Simulation summary

Within r²SCAN+rVV10, Mn3MoS8 in R-3m is found to have a formation energy of -0.8 eV/atom.
Rh6Cu3SnSi2 in Immm was studied in PET-OMat-S (machine-learned potential), where its formation energy equals -0.5 eV/atom.
TaRh in P2/m was studied in PET-MAD-S 1.6 (machine-learned potential), where its formation energy equals -0.5 eV/atom.
Within SevenNet-0 (machine-learned potential), K2Cd2F4BrCl in I4mm is found to have a formation energy of -2.1 eV/atom.
Within rVV10, HCoO2 in Cmc21 is found to have a formation energy of -1.2 eV/atom.
Within PBEsol, AgPd5Al4 in P4/mmm is found to have a formation energy of -0.8 eV/atom.
RbInMo2O8 in P-3m1 was studied in LDA, where its formation energy equals -2.3 eV/atom.
Pb2BiNbO6 in C2/m was studied in PBEsol, where its formation energy equals -1.7 eV/atom.
post-perovskite CaPtO3 was studied in r2SCAN, where its formation energy equals -1.8 eV/atom.
Within AM05, MgCdZnS3 in P1 (remark: doubtful: it includes the strain energy of another functional's geometry) is found to have a formation energy of -0.9 eV/atom.
CsKSn2O3 in C2 was studied in HSE06, where its formation energy equals -1.4 eV/atom.
Within LDA, CoSn2 in I4/mcm is found to have a formation energy of -0.2 eV/atom.
Within PBEsol, Rh2In3 in P-3m1 is found to have a formation energy of -0.4 eV/atom.
Within r2SCAN, kesterite Cu2ZnGeSe4 is found to have a formation energy of -0.4 eV/atom.
AgH4MoNSe4 in I-4 was studied in r²SCAN+D3(BJ), where its formation energy equals -0.4 eV/atom.
TlSiS3 in P-31m was studied in r²SCAN+D4, where its formation energy equals -0.5 eV/atom.
Within r2SCAN, ZnPd5Al4 in P4/mmm is found to have a formation energy of -0.8 eV/atom.
Nb3MoC2N2 in Pmm2 was studied in mBEEF (remark: doubtful: it includes the strain energy of another functional's geometry), where its formation energy equals -0.6 eV/atom.
Within RPA@r²SCAN, CsKRbIrH6 in F-43m is found to have a formation energy of -0.4 eV/atom.
BaSr3N4Cl2 in P1 was studied in r²SCAN+D3(BJ)-ATM, where its formation energy equals -1.4 eV/atom.
PbNbO3 in Pm-3m was studied in MACE-MPA-0 (machine-learned potential), where its formation energy equals -2.1 eV/atom.
PNO in P-4 was studied in LAK (remark: doubtful: it includes the strain energy of another functional's geometry), where its formation energy equals -1.2 eV/atom. Experimentally, PNO (alloy, I-42d) has a formation enthalpy of -371.7 kJ/mol (298 K, high-temperature solution calorimetry in sodium molybdate melt).
SrZnP in C2/m was studied in r²SCAN+SOC, where its formation energy equals -0.9 eV/atom.
Within vdW-DF2, Hf3TaRh2 in P4/mmm is found to have a formation energy of -0.6 eV/atom.